{"formula": "TiHfO4", "sg": "Cmmm", "case": "(001)-plane biaxial strain: +0.8%", "xc": "LDA", "harmonic mean of the directional hole effective masses [m_e]": 2.089, "ΔE vs. the undeformed cell [meV atom⁻¹]": 1.609, "average in-plane stress (tensile positive) [GPa]": 3.219}
{"formula": "Cu2O", "sg": "Pn-3m", "case": "+2% uniaxial strain along [111]", "xc": "PBEsol", "calculated direct band gap [eV]": 0.522, "experimental value": "unstrained Cu2O (cuprite, Pn-3m): band gap = 2.17 eV"}